DFT results

YAl2Ge2 (P-3m1) by DFT (PBEsol) → D(E) averaged from about 0.4 eV below to about 0.4 eV above E$_{F}$ 0.291 states/eV per atom
GaAlP2 (Pmn21), neutral Al vacancy, 32-atom cell by DFT (PBEsol) (remark: doubtful: the moment doesn't fit the electron count, so bands are partly filled on this k-mesh) → total magnetic moment per cell 1.85 μB, largest on-site spin moment 0.143 μB
Cu3Sn (P63/mmc), (0001) surface, 6.5 Å film by DFT (PBE) → D(E) averaged from about 0.2 eV below to about 0.2 eV above E$_{F}$ 0.412 states/eV per atom
GaAlO$_{3}$ (R32, No. 155), neutral vacant Al site, 40-atom supercell, elemental reference states by PET-OMat-S+D3(BJ) (machine-learned potential) → E$_{form}$ 12.05 eV
InGaAlAs$_{3}$ (Imm2, No. 44) by PBE+D3(BJ) → calculated electronic band gap 0.51 eV
CaMgO$_{4}$ (P2$_{1}$/c, No. 14), (0 0 1)-oriented surface, 10.3 Å slab by DFT (PBEsol) → mean distance to the closest neighbouring atom 1.725 Å, distance between the top and bottom atomic planes of the slab 8.769 Å, minimum distance between any two atoms 1.490 Å
rhombohedral Sb (R$\bar{3}$m, No. 166), (0001)-oriented surface, 14.7 Å slab by DFT (r2SCAN) → D(E) averaged from about 0.2 eV below to about 0.2 eV above E$_{F}$ 0.099 states/eV per atom
YNbO$_{4}$ (P2/c, No. 13), neutral interstitial H atom, periodic cell with 24 atoms by DFT (PBEsol) → calculated largest spacing between adjacent energy levels near the Fermi level 3.159 eV, calculated occupied-unoccupied gap 0.056 eV; vs measured: undoped YNbO4 (monoclinic fergusonite, C2/c): band gap = 4.55 eV (powder, UV-vis diffuse reflectance)
SnSi (I$\bar{4}$m2, No. 119) by DFT (PBEsol) → density 5.794 g/cm³, mean distance to the closest neighbouring atom 2.770 Å, average distance from Sn to its 6 nearest neighbors 2.830 Å, average distance from Si to its 6 nearest neighbors 2.830 Å
GeSnSTe (R3m, No. 160) by LAK → calculated largest spacing between adjacent energy levels near the Fermi level 0.740 eV, calculated occupied-unoccupied gap 0.740 eV
SnGeN$_{2}$ (Ima2, No. 46), (0 1 0)-oriented surface, 7.7 Å slab by DFT (PBEsol) → specific surface energy 1.17 J m-2
NiCuZn$_{2}$ (Pmmm, No. 47) by DFT (r2SCAN) → D(E) averaged from about 0.2 eV below to about 0.2 eV above E$_{F}$ 0.381 states/eV per atom, Fermi-surface average of v$_{F}$ 6.957 10⁵ m/s
TaWSe4 (P-6m2), I substituting for Se (next to 3 Ta), 1 in 16 by rev-vdW-DF2 → lattice parameter a 3.390 Å, lattice constant c 13.12 Å, average distance from the impurity site to the 3 nearest atoms 2.834 Å, ΔV/V (per-atom volumes) 1.887 %
ScAlN$_{2}$ (P4/mmm, No. 123), (1 1 0)-oriented surface, 8.5 Å slab by hybrid DFT (HSE06) → CBM depth below vacuum 1.61 eV
CdZn$_{3}$O$_{4}$ (Amm2, No. 38) by DFT (PBEsol) → lattice parameter a 3.305 Å, b lattice parameter 7.863 Å, lattice constant c 8.285 Å
orthorhombic PtSi, (0 1 0)-oriented surface, 7.3 Å slab by DFT (PBE) → vacuum work function 4.87 eV; vs measured: PtSi (Pnma): work function = 5.4 eV (approximate mid-value of reported values)
ZrBr$_{3}$Cl (P1, No. 1) by PBE+D3(BJ) → E$_{f}$ -1.73 eV per atom
SnGe (F-43m), (110) surface, 10.8 Å film, hydrogen-capped by MS2 (remark: doubtful: it includes the strain energy of another functional's geometry) → surface energy γ relative to the bulk crystal and gas-phase H$_{2}$ 0.387 J m-2
B2 CsBr, (1 1 0)-oriented surface, 6.0 Å slab by HSE06@PBE → calculated smallest direct gap 5.032 eV; vs measured: bulk CsBr (CsCl type, Pm-3m): band gap = 7.3 eV (mostly low-temperature values)
Al$_{3}$BN$_{4}$ (Cmc2$_{1}$, No. 36), neutral Al self-interstitial, 32-atom supercell, elemental reference states by DFT (PBE) → E$_{form}$ 5.74 eV
BiSb$_{3}$Se$_{3}$Te$_{3}$ (Pm, No. 6), free-standing 2D crystal, 3 ML by PBE+D3(BJ) (remark: doubtful) → ionization energy 4.40 eV
ZrGa$_{2}$ (Cmmm, No. 65), (0 1 0)-oriented surface, 13.0 Å slab by DFT-LDA (remark: doubtful: it includes the strain energy of another functional's geometry) → specific surface energy 1.48 J m-2
Pb$_{5}$SSe$_{2}$Te$_{2}$ (R3m, No. 160), (11$\bar{2}$0)-oriented surface, 4.4 Å slab by DFT (PBEsol) → ionization energy 4.78 eV
Al$_{2}$GaBAs$_{4}$ (P$\bar{4}$2m, No. 111) by GFN1-xTB (tight binding) → polycrystalline P-wave velocity 5.240 km s⁻¹, aggregate shear-wave velocity V$_{S}$ 2.776 km s⁻¹, θ$_{D}$ from the mean sound velocity 341.3 K